Mn3B4 (space group Immm) by SevenNet-l3i5 (machine-learned potential) => volume 8.0 Å³/atom; vs observed: volume = 8.24 Å³/atom (diffraction)
HfAuIn (space group I4/mmm) by PBEsol => volume 21.3 Å³/atom
CaAgAuSiS4 (space group C2) by PET-OMAD-S (machine-learned potential) (remark: doubtful: it relaxed to a cell whose proportions differ from the given one's by over 8%) => volume 21.1 Å³/atom
Cu4Al4S4TeSe3 (space group Pm) by r2SCAN => energy of formation -0.74 eV/atom
fergusonite LuTaO4 (space group C2/c) by PBEsol => volume 11.8 Å³/atom; vs observed: LuTaO4 (P2/c): volume = 11.92 Å³/atom (diffraction)
SiO2 (space group C2), Sb_Si center (site 4 of 4), dopant: Sb, 5% by LDA => net spin moment of the cell 1 μB, largest spin moment on one atom 0.371 μB
L12 MnPt3 (space group Pm-3m), (311) surface, thickness t = 3.5 Å by LDA => work function 5.12 eV
Zn6STe5 (space group Pm), Cu_Zn center (site 5 of 6), 1/12 substitution by LDA => substitution energy 1.00 eV
HfCuZn (space group P-6m2), (11-20) surface, thickness t = 12.8 Å by PBEsol => density of states within about 0.2 eV of the Fermi level 0.805 states/eV per atom
Ag2Al (space group P4/nmm), (110) surface, thickness t = 8.1 Å by HSE06 (remark: doubtful: it includes the strain energy of another functional's geometry) => surface energy 0.85 J/m2
Ti3Mo3Ge2Si (space group P-62m), (10-10) surface, thickness t = 18.1 Å by r2SCAN+SOC (remark: doubtful: it includes the strain energy of another functional's geometry) => surface energy 2.17 J/m2
CrCdO6I (space group P312), (11-20) surface, thickness t = 10.2 Å by r2SCAN+rVV10 (remark: not the ground state; doubtful: it includes the strain energy of another functional's geometry) => surface energy 0.94 J/m2